Formula & Symmetry & Case & Functional & Remark & Result & measured \\
\hline
antifluorite potassium hexachloroplatinate(IV) & - & (110) surface, 13.7 Å film & BLYP & doubtful: it includes the strain energy of another functional's geometry & specific surface energy 0.11 J/m2 & - \\
GaInO$_{18}$P$_6$ & P1, no. 1 & - & PBE & doubtful & hole effective mass m$_h$* harmonically averaged over directions 3.939 m_e & - \\
ordered In$_{0.5}$Al$_{1.5}$O$_3$ & R3, no. 146 & neutral point defect V$_{Al}$ (site 2 of 3), 40-atom cell, from the pure elements & PBE & - & formation enthalpy 11.68 eV & - \\
calcium zirconate (CaZrO$_3$) & Imma, no. 74 & - & rigid-ion Morse (force field) & - & volume 13.2 Å^3/atom & CaZrO3 (Pm-3m): volume = 12.99 Å³/atom (diffraction) \\
ordered InSe$_{0.5}$S$_{0.5}$ & R3m, no. 160 & freestanding sheet, 3 layers & PBE+D3(BJ) & doubtful & conduction band minimum below the vacuum level 4.86 eV & - \\
C15 MgZn$_2$ & Fd-3m, no. 227 & neutral point defect V$_{Mg}$, 24-atom cell, Mg-rich & PET-OMat-S (machine-learned potential) & - & formation enthalpy 0.95 eV & - \\
BiRuO3 & R3c & - & PBE & doubtful & density of electronic states g(E) within roughly 0.4 eV on either side of the Fermi level 0.575 states/eV per atom & - \\
ordered Al$_{1.5}$Ga$_{0.5}$O$_3$ & R3, no. 146 & point defect Cd$_{Al}$ (site 3 of 3), 1 in 12 & PBEsol & - & lattice constant a 4.888 angstrom; c lattice constant 13.22 angstrom; average distance from the dopant site to its 6 nearest neighbors 2.185 angstrom; relative change in volume per atom 3.083 % & - \\